| crystal | space group | method | result | observed |
|---|---|---|---|---|
| Fe₈Co₇Ni | P4/mmm, no. 123 | MACE-MPA-0 (machine-learned potential) | elastic constant C44 140.8 GPa; Poisson's ratio (Hill average) 0.289; longitudinal speed of sound in a polycrystal 6.421 km/s; transverse speed of sound in a polycrystal 3.496 km/s; elastic Debye temperature 511.8 K | - |
| GaAl2P3 | P3m1 | PET-MAD-S 1.6 (machine-learned potential) | elastic constant C44 42.11 GPa | - |
| HfNb₂WN₂ | P4mm, no. 99 | PET-OMat-S (machine-learned potential) | elastic constant C44 55.59 GPa; Poisson's ratio (Hill average) 0.364; longitudinal speed of sound in a polycrystal 5.191 km/s; transverse speed of sound in a polycrystal 2.397 km/s; elastic Debye temperature 336.8 K | - |
| AuAg₂NiIn | R3m, no. 160 | SevenNet-l3i5 (machine-learned potential) | elastic constant C44 23.14 GPa; Poisson's ratio (Hill average) 0.423; longitudinal speed of sound in a polycrystal 3.414 km/s; transverse speed of sound in a polycrystal 1.250 km/s; elastic Debye temperature 162.2 K | - |
| CsCl-type thallium(I) bromide | - | r2SCAN meta-GGA | elastic constant C44 8.61 GPa; Poisson's ratio (Hill average) 0.317; longitudinal speed of sound in a polycrystal 2.264 km/s; transverse speed of sound in a polycrystal 1.173 km/s; elastic Debye temperature 123.2 K | C44 7.57 GPa (cubic, single crystal, 298 K), Poisson's ratio 0.33, longitudinal speed of sound 2.13 km/s (298 K), transverse speed of sound 1.096 km/s (CsCl type, single crystal, 298 K, Hill average of single-crystal constants, ultrasonic pulse), Debye temperature 115 K (from elastic constants) |
| CsLi₃S₂ | P3̄m1, no. 164 | PET-OMAD-S (machine-learned potential) | elastic constant C44 5.69 GPa; Poisson's ratio (Hill average) 0.313; longitudinal speed of sound in a polycrystal 2.667 km/s; transverse speed of sound in a polycrystal 1.391 km/s; elastic Debye temperature 147.3 K | - |
| Ru5Pt | P-6m2 | MACE-MPA-0 (machine-learned potential) | elastic constant C44 139.5 GPa; Poisson's ratio (Hill average) 0.271; longitudinal speed of sound in a polycrystal 6.364 km/s; transverse speed of sound in a polycrystal 3.567 km/s; elastic Debye temperature 488.9 K | - |
| HZO | I4̄m2, no. 119 | SevenNet-0+D3(BJ) (machine-learned potential) | elastic constant C44 24.23 GPa | - |
| AgCuSn₂ | P6̄m2, no. 187 | PET-OMat-S (machine-learned potential) | elastic constant C44 27.08 GPa | - |
| CuI2 | P4/mmm | GFN1-xTB (tight binding) | elastic constant C44 -1.45 GPa | - |
| wurtzite mercuric telluride | - | PET-MAD-S 1.6 (machine-learned potential) | elastic constant C44 11.24 GPa; Poisson's ratio (Hill average) 0.342; longitudinal speed of sound in a polycrystal 2.749 km/s; transverse speed of sound in a polycrystal 1.349 km/s; elastic Debye temperature 137.1 K | HgTe (F-43m): Poisson's ratio 0.344 (isotropic average of measured elastic constants), longitudinal speed of sound 2.76 km/s (298 K); HgTe (sphalerite, F-43m): Debye temperature 144 K (0 K) |
| HgZnTe₂ | R3m, no. 160 | Stillinger-Weber (force field) | elastic constant C44 13.70 GPa; Poisson's ratio (Hill average) 0.341; longitudinal speed of sound in a polycrystal 3.179 km/s; transverse speed of sound in a polycrystal 1.561 km/s; elastic Debye temperature 166.4 K | - |
| Ba₂RuNbO₆ | P4/mmm, no. 123 | MACE-MPA-0 (machine-learned potential) | elastic constant C44 76.66 GPa; Poisson's ratio (Hill average) 0.302; longitudinal speed of sound in a polycrystal 6.111 km/s; transverse speed of sound in a polycrystal 3.254 km/s; elastic Debye temperature 448.6 K | - |
| BaSr₂Nb₃O₉ | P4/mmm, no. 123 | MACE-MPA-0 (machine-learned potential) | elastic constant C44 54.03 GPa; Poisson's ratio (Hill average) 0.307; longitudinal speed of sound in a polycrystal 6.694 km/s; transverse speed of sound in a polycrystal 3.534 km/s; elastic Debye temperature 490.4 K | - |
| fcc iridium | - | AM05 | elastic constant C44 288.1 GPa; Poisson's ratio (Hill average) 0.239; longitudinal speed of sound in a polycrystal 5.624 km/s; transverse speed of sound in a polycrystal 3.292 km/s; elastic Debye temperature 451.3 K | C44 263 GPa (fcc), Poisson's ratio 0.26 (fcc, 298 K, annealed), longitudinal speed of sound 5.38 km/s (298 K), transverse speed of sound 3050 m/s (fcc), Debye temperature 420 K (low-temperature value) |
| HgZnSeTe | P3m1 | PET-MAD-S 1.6 (machine-learned potential) | elastic constant C44 15.10 GPa; Poisson's ratio (Hill average) 0.326; longitudinal speed of sound in a polycrystal 3.257 km/s; transverse speed of sound in a polycrystal 1.655 km/s; elastic Debye temperature 179.7 K | - |